Computed values

TiCu2Al [Fm-3m], at 16 GPa by DFT-r2SCAN -> cell volume per atom 12 Å^3/atom; vs experiment: TiCu2Al (Fm-3m) at ambient pressure: volume 13.66 Å³/atom (diffraction)
AsGaIn2P2 [I-4m2, tetragonal] by PET-OMAD-S (machine-learned potential) -> polycrystalline shear modulus in the Voigt-Reuss-Hill approximation 31.03 GPa, modulus of elasticity (Hill average) 80.23 GPa, elastic tensor component C11 113.4 GPa, elastic tensor component C12 28.55 GPa, elastic tensor component C13 50.68 GPa, elastic tensor component C33 94.26 GPa
molybdenum diboride [P63/mmc, hexagonal] by PET-OMAD-S (machine-learned potential) -> cell volume per atom 9 Å^3/atom; vs experiment: MoB2 (P6/mmm): volume 8.14 Å³/atom (diffraction)
L21 GaNbNi2 by DFT-PBEsol (remark: without LO-TO splitting) -> highest-frequency Γ mode without LO–TO splitting 200 cm⁻¹
γ-CuTi [P4/nmm, tetragonal], -1.2% biaxial strain in the (110) plane by DFT-PBEsol -> strain along the (110) plane normal 0.873 %
wurtzite beryllium monoxide, -1.5% biaxial strain in the (0001) plane, other dimensions held by DFT-PBE -> strain energy per atom 6.155 meV/atom, mean in-plane stress (negative in compression) -8.766 GPa
wurtzite aluminium nitride by r²SCAN+rVV10 -> m_h* (harmonic average over directions) 0.680 m0
AuCu3-type In3Y [Pm-3m, cubic], -0.5% biaxial strain in the (001) plane by PBE+SOC -> calculated band-gap energy 0.0 eV; vs experiment: unstrained In3Y (Pm-3m): band gap 0 eV (a metal, no gap)